DFT results

As measured, Ti2N (P42/mnm) has a volume of 12.37 Å³/atom (diffraction). Calculations on anti-rutile Ti2N with r2SCAN yield a V/N of 12.3 Å³ per atom.
Calculations on Nb3Ag in Pm-3m with PBE+SOC yield a V/N of 18.1 Å³ per atom.
With r2SCAN, we obtain for B2AsN in No. 115 a V/N of 9.6 Å³ per atom.
Experimentally, BaF2 (Fm-3m) has a volume of 19.86 Å³/atom (diffraction). Calculations on cubic BaF2 in No. 225 with PET-OMAD-S (machine-learned potential) yield a V/N of 19.5 Å³ per atom.
Calculations on Ag2CuAl in No. 119 with r2SCAN yield a V/N of 15.1 Å³ per atom.
With PW91, we obtain for Li2F in No. 164 a V/N of 12.2 Å³ per atom.
With PBEsol, we obtain for ThCr2Si2-type BaRh2As2 a V/N of 20.8 Å³ per atom.
In experiments on ZnF2 (P42/mnm) at ambient pressure, the volume is 11.56 Å³/atom (diffraction). With MS2, we obtain for tetragonal ZnF2 (at p = 3 GPa) a V/N of 11.4 Å³ per atom.